Computed values

Ni$_{7}$Cu (Fm-3m) / optB88-vdW / density of electronic states g(E) within roughly 0.2 eV on either side of the Fermi level: 1.417 states/eV per atom / degree of spin polarisation around E$_{F}$: -72.31 % / largest atomic spin magnetic moment: 0.577 Bohr magnetons
SrNb$_{2}$O$_{6}$ (C2/m) / HSE / calculated E$_{g}$^dir: 5.207 eV; vs observed: SrNb2O6 (P21/c): band gap = 4.18 eV (powder, UV-vis diffuse reflectance absorption edge)
In4N2PAs (I-4), +3% biaxial strain in the (001) plane / vdW-DF2 / energy difference ΔE with respect to the unstrained lattice: 9.777 meV/atom / mean biaxial stress (tension positive): 2.257 GPa
Rb2ZnF6 (Fm-3m) / vdW-DF-cx / mean atomic volume: 17.0 Å^3/atom